First-principles data

| formula | symmetry | case | functional | remark | result | experiment |
|---|---|---|---|---|---|---|
| tetragonal AgErTe$_2$ | P$\bar{4}$2$_1$m | - | Boltzmann equation in r²SCAN+rVV10 | - | fraction of the phonon thermal conductivity carried by interband tunneling at 300 K (r2SCAN BTE) 12.25 %; ratio of κ$_L$ in the most conductive direction to that in the least conductive at 300 K (Boltzmann transport, r²SCAN) 1.05; minimum over directions of the lattice thermal conductivity κ$_l$ at 300 K from r2SCAN Boltzmann transport 1.20 W m⁻¹ K⁻¹; mean relative phonon linewidth at 300 K (BTE, r2SCAN) 4.81 %; r²SCAN+rVV10 κ$_l$,avg at T = 300 K 1.24 W m⁻¹ K⁻¹ | - |
| orthorhombic GaO | Imm2 | - | r²SCAN's bands fitted to HSE06's (with spin-orbit coupling) | - | SOC-included HSE06 gap of the input bands 2.82 eV | - |
| pyrochlore Dy$_2$O$_7$Ti$_2$ | - | - | r²SCAN0 | 4f levels left out | calculated minimum vertical gap between the valence and conduction bands 5.66 eV | - |
| full-Heusler AlCo$_2$Fe | - | - | r²SCAN, with independent particles | - | film k at 248 nm 1.72; n (film, λ = 248 nm) 1.69 | - |
| tetragonal AlCuMg$_2$S$_4$ | I$\bar{4}$2m | temperature: 300 | HSE06 | - | lattice thermal conductivity along the c axis at 300 K (BTE, HSE06) 5.57 W m⁻¹ K⁻¹ | - |
| monoclinic MnO$_4$Ta | P2$_1$/c | - | HSE06 | - | calculated minimum vertical gap between the valence and conduction bands 2.98 eV; calculated band gap with SOC 2.90 eV | - |
| monoclinic AsCdPSi | Cc | - | HSE06 | - | calculated band gap E$_g$ 1.82 eV | - |
| hexagonal MoRu$_3$ | P6$_3$/mmc | - | r2SCAN | - | calculated density 11.86 g/cc; energy above the convex hull of competing phases -21 meV/atom; atomization energy per atom 6.17 eV/atom; DOS at the Fermi level 0.98 per eV per atom | - |
| monoclinic AlCdCuTe$_3$(010) | Cc | - | r2SCAN | - | specific surface energy 0.37 J/m^2 | - |
| monoclinic CNY$_4$(40$\bar{1}$) | C2/m | - | r2SCAN | - | specific surface energy 1.50 J/m^2 | - |
| CaTi2N3 | P-3m1 | double counting: following, bands: r2scan, kelvin: 600, wavelength: 5000 | r²SCAN+DMFT at 600 K with no U on the anions, paramagnetic, from the conductivity under 0.5 eV | - | effective plasma frequency ω$_p$ from the DMFT optical spectral weight below 0.5 eV 3.76 eV | - |
| Y4ZnGa3 | Imm2 | - | revTPSS | - | average volume per atom 23.3 Å3/atom | - |
| rhombohedral InS$_8$Zr$_4$(0001) | R$\bar{3}$m | - | r2SCAN | - | specific surface energy 0.06 J/m^2 | - |
| monoclinic BaO$_8$V$_3$ | P2$_1$/m | - | r²SCAN+U | without scattering by spins | lattice thermal conductivity along the a axis at 300 K from the Boltzmann transport equation with r2SCAN+U 1.29 W m⁻¹ K⁻¹; lattice thermal conductivity along the b axis at 300 K (BTE, r2SCAN+U) 1.97 W m⁻¹ K⁻¹; lattice thermal conductivity along the c axis at 300 K (BTE, r2SCAN+U) 0.89 W m⁻¹ K⁻¹; maximum directional κ$_L$ at 300 K from the r2SCAN+U phonon Boltzmann transport equation 1.97 W m⁻¹ K⁻¹; average lattice thermal conductivity of the isotopically pure crystal at 300 K (BTE, r2SCAN+U) 1.38 W m⁻¹ K⁻¹ | - |
| trigonal CaO$_6$SiTe | P312 | - | HSE06 | - | calculated minimum vertical gap between the valence and conduction bands 5.74 eV | - |
| zinc-blende InP | F$\bar{4}$3m | - | Boltzmann equation in the hybrid HSE06 | - | off-diagonal fraction κ$_{OD}$/κ$_L$ at 300 K from phonon Boltzmann transport at the HSE06 level 0.54 %; HSE06 Boltzmann-transport lattice thermal conductivity anisotropy (highest/lowest direction) at 300 K 1.00; smallest principal value of the HSE06 BTE lattice thermal conductivity tensor at 300 K 81.54 W m⁻¹ K⁻¹; average phonon linewidth-to-frequency ratio at 300 K from the Boltzmann transport equation with HSE06 0.27 %; average lattice thermal conductivity at 300 K from the Boltzmann transport equation (HSE06) 81.54 W m⁻¹ K⁻¹; HSE06 mean lattice thermal conductivity κ$_{lat}$ at 300 K including boundary scattering in 20 nm grains 5.25 W m⁻¹ K⁻¹ | thermal conductivity 0.7 W/(cm K), or 70 W/(m K) (zincblende, 300 K) |
| tetragonal BeSb$_2$Si | I$\bar{4}$2d | - | HSE06 | - | calculated minimum vertical gap between the valence and conduction bands 1.33 eV | - |
| monoclinic CuIIn$_2$Se$_3$ | Cm | - | HSE06 with spin-orbit coupling, on the junction's k-mesh | - | calculated bandgap of the junction crystal including SOC 1.18 eV | - |
| tetragonal Te$_2$Zr$_3$ | I4/mmm | - | r²SCAN+rVV10 | - | average volume per atom 25.6 Å3/atom | - |
| rhombohedral Ag$_{15}$Pd$_2$Sr$_2$ | R$\bar{3}$m | - | r2SCAN | - | ΔH$_f$ -0.13 eV/atom | - |
| Li4Co3Sb5O16 | Cm | - | r²SCAN+U+rVV10 | - | calculated minimum vertical gap between the valence and conduction bands 1.43 eV | - |
| Sc4AsSe3 | I4/mmm | - | r2SCAN | - | shear modulus G 52 GPa; elastic modulus 130 GPa | - |
| tetragonal AsFSrZn | P4/nmm | - | r2SCAN | - | compression modulus 60 GPa | - |
| Ra2IrO5 | Pnma | - | HSE06 | - | calculated minimum vertical gap between the valence and conduction bands 1.99 eV | - |
| trigonal Hf$_2$N$_3$Sc | P$\bar{3}$m1 | - | r²SCAN+rVV10 | - | lowest of the three principal plasma energies 6.30 eV; ratio of the second-largest to the largest principal plasma energy 1; α$_{sol}$ (flat surface) 18 %; T$_{vis}$ (daylight, 10 nm thick film) 78 %; −Re(ε)/Im(ε) at a wavelength of 633 nm 6.55; 633 nm reflectivity 92 % | - |
| Cu2CdSiS4 | Pmn21 | - | HSE06, of the electrons alone, at long wavelengths | - | birefringence Δn 0.045; n 2.417 | - |
| CuAl2-type FeSn$_2$ | - | - | r2SCAN | - | largest local moment 2.51 μB; net magnetization 0.00 T; modulus of the electron spin polarization P(E$_F$) 0.00 %; energy change from FM to the most stable non-FM ordering -63 meV per magnetic atom | ordered moment 1.6 μB (tetragonal, for Fe, neutron diffraction) |
| Ba3Au2Sn3 | Cmcm | (010) surface | r2SCAN | - | specific surface energy 0.56 J/m^2 | - |
| orthorhombic Mg$_2$O$_3$Zn | Immm | temperature: 300 | r2SCAN | - | lattice contribution to the c-axis thermal conductivity at 300 K from Boltzmann transport theory at the r2SCAN level 16.51 W m⁻¹ K⁻¹ | - |
| tetragonal Ag$_2$BGaSe$_4$ | I$\bar{4}$ | temperature: 600, bands: hse06, carriers: holes, doping: 19 | phonons at Γ and the response to a field (r²SCAN) | - | relative permittivity ε$_r$ (static, AMSET input) 10.7; effective polar phonon energy 22 meV | - |
| Ni2MnGa | I4/mmm | - | r2SCAN | - | ΔH$_f$ -0.39 eV/atom | Ni2MnGa (Fm-3m): formation enthalpy -119.2 kJ/mol, or -0.3089 eV/atom (298 K, direct reaction calorimetry) |
| tetragonal O$_4$ScV$_2$ | I4$_1$/amd | - | r²SCAN+U | - | magnetic moment 0.00 Bohr magnetons per atom | - |